crystal  space group  system  measured  theory  remark  result
(1 0 0)-oriented CsAlH2 surface  Cmcm, no. 63  14.8-Å-thick slab  -  N12-SX  -  ionization energy 2.42 eV
MgSc2Hf  P4/mmm, no. 123  -  -  HSEsol  -  electronic DOS in a window of about ±0.4 eV centered on the Fermi energy 0.725 states/eV per atom
Ti2Ga5  P4/mbm, no. 127  -  -  PET-OMat-S (machine-learned potential)  -  lowest optical phonon frequency at Γ (imaginary shown as negative) 76.27 cm^-1
Mg2Au9Zn  P4/mmm, no. 123  -  -  r2SCAN meta-GGA  -  a-axis lattice constant 4.077 Å; unit-cell parameter c 12.31 Å
chalcopyrite CuBS2  -  point defect Sb_{Cu}, site fraction 1/8  undoped CuBS2 (I-42d): band gap = 3.61 eV (powder, UV-Vis diffuse reflectance)  GW (G0W0@r²SCAN)  doubtful  calculated largest spacing between adjacent energy levels near the Fermi level 0.761 eV
CoPd2Ni  R3m, no. 160  -  -  EAM (force field)  -  mean atomic volume 13.2 A^3/atom
Ga3Al3PAs5  Pm, no. 6  -  -  HSE06 hybrid DFT  -  calculated largest spacing between adjacent energy levels near the Fermi level 2.036 eV; calculated ε(lowest unoccupied) − ε(highest occupied) 2.036 eV
(0 0 1)-oriented VNbO4 surface  P2/c, no. 13  5.0-Å-thick slab  -  r2SCAN meta-GGA  -  magnetic moment per atom 0.33 μB per atom
MnPt4Pd3  C2/m  -  -  DFT (PBEsol)  -  a-axis lattice constant 5.485 Å; lattice parameter b 5.483 Å; unit-cell parameter c 8.218 Å
CsAuNH3  C2/c, no. 15  -  -  r2SCAN meta-GGA  -  a-axis lattice constant 7.628 Å; lattice parameter b 7.003 Å; unit-cell parameter c 16.61 Å
LaY5As6  C2/m, no. 12  -  -  MS-PBEl  -  electronic DOS in a window of about ±0.4 eV centered on the Fermi energy 0.103 states/eV per atom
AuAgIn  I4mm  (110) surface, 7.6 Å film  -  HSE06 hybrid DFT  -  vacuum work function 4.46 eV
SnSi4CGe4  I-4m2, no. 119  point defect B_{C}, site fraction 1/5  -  HSE06 hybrid DFT  -  substitution energy -1.31 eV
ScTi2Ga4  I4/mmm, no. 139  -  -  DFT-LDA  doubtful: it includes the strain energy of another functional's geometry  ΔHf -0.59 eV per atom
MnNiSTe  R3m, no. 160  neutral point defect v_{Te}, 28-atom supercell, referenced to the pure elements  -  PET-OMat-S (machine-learned potential)  doubtful: it includes the strain energy of another functional's geometry  E_form 2.58 eV
USb  Fm-3m  (110) surface, 8.6 Å film  -  rMS-RPBEl  -  magnetic moment per atom 1.40 μB per atom
InGeTe3  P-31m, no. 162  sheet, 1 ML  -  DFT-LDA  doubtful  hole effective mass mh* harmonically averaged over directions 0.231 m0
In6Al2P5As3  P1, no. 1  neutral point defect v_{As} (next to 1 Al and 3 In), 32-atom supercell, referenced to the pure elements  -  PET-OMat-S (machine-learned potential)  -  E_form 2.41 eV
TiCu3Al2  P63/mmc, no. 194  neutral point defect Al_{Cu} (11-fold site), supercell of 48 atoms  -  DFT (PBEsol)  -  electronic DOS in a window of about ±0.4 eV centered on the Fermi energy 0.457 states/eV per atom
TlSbTe2  C2/m  -  -  DFT-LDA  doubtful: the gap is so narrow that the bands may be crossed or inverted  calculated Eg 0.09 eV
CdAl4Sb2As2Se  Pm, no. 6  -  -  DFT-LDA  -  calculated Eg 0.66 eV
Fe2GaAl  Fm-3m, no. 225  neutral point defect v_{Al}, supercell of 32 atoms  -  HLE17  -  electronic DOS in a window of about ±0.4 eV centered on the Fermi energy 0.755 states/eV per atom; spin polarisation near the Fermi level -59.17 %; highest spin magnetic moment among all atomic sites 2.542 μB
SiO2  P6322, no. 182  point defect Te_{Si}, site fraction 1/12  -  HSE06 hybrid DFT  -  substitution energy 7.84 eV
(1 0 0)-oriented U2W surface  I4/mmm, no. 139  5.1-Å-thick slab  -  HSE06 hybrid DFT  -  calculated Eg 0.00 eV
AuSnSb2  Cmmm, no. 65  -  -  DFT (PBEsol)  -  ΔHf -0.06 eV per atom
Sr5Al6  P-6m2, no. 187  point defect Hf_{Sr} (14-fold site), site fraction 1/20  -  r²SCAN+SOC  -  electronic DOS in a window of about ±0.4 eV centered on the Fermi energy 0.513 states/eV per atom
(10-10)-oriented Rb2NaP surface  P63/mmc, no. 194  13.7-Å-thick slab  -  HSE06 hybrid DFT  -  electron affinity 2.19 eV
MgPtCu4  F-43m, no. 216  -  -  rev-vdW-DF2  -  electronic DOS in a window of about ±0.4 eV centered on the Fermi energy 0.353 states/eV per atom
SrCaMg2Zn2Ge4  C222, no. 21  -  -  vdW-DF-C09  doubtful: it includes the strain energy of another functional's geometry  ΔHf -0.45 eV per atom
InB4PSb4  I-4  neutral Sb interstitial, 30-atom cell  -  r2SCAN meta-GGA  -  maximum host-atom displacement 1.785 Å
La2Rh3PtP4  C222, no. 21  neutral point defect v_{La}, 30-atom supercell, referenced to the pure elements  -  r²SCAN+SOC  doubtful: it includes the strain energy of another functional's geometry  E_form 5.14 eV
TiClI2  Ama2, no. 40  point defect Hf_{Ti}, site fraction 1/8  -  r2SCAN meta-GGA  doubtful: the cells may differ in a second way, such as a distortion that only some of them made, so their differences needn't come from the stated change  electronic DOS in a window of about ±0.4 eV centered on the Fermi energy 0.412 states/eV per atom; spin polarisation near the Fermi level 60.57 %; highest spin magnetic moment among all atomic sites 1.017 μB